| Crystal | Space group | System | Method | Remark | Result | experiment |
|---|---|---|---|---|---|---|
| Hg2CuTi-type CoGeMn₂ | - | - | PBEsol | doubtful | magnetic moment 0.75 μB/atom | saturation moment per atom 0.7475 μB (polycrystal, 5 K, SQUID) |
| triclinic ordered Zr₀.₅Hf₀.₂₅Ti₀.₂₅O₂ | #1 | +1% (100) biaxial strain | GW (G0W0 from PBEsol) | - | computed band gap 4.72 eV | - |
| cubic ordered BeSe₀.₇₅S₀.₂₅ | #215 | -2% (111) biaxial strain | GW (G0W0 from PBE) | - | computed band gap 3.51 eV | - |
| B2 FeRh | #221 | - | AM05 | - | density of states within about 0.2 eV of the Fermi level 0.970 states/eV per atom; mean Fermi velocity 3.107 10⁵ m/s; spin polarisation near the Fermi level -75.50 %; largest spin moment on one atom 3.162 μB | ordered moment 3 μB (CsCl structure, for Fe, neutron scattering) |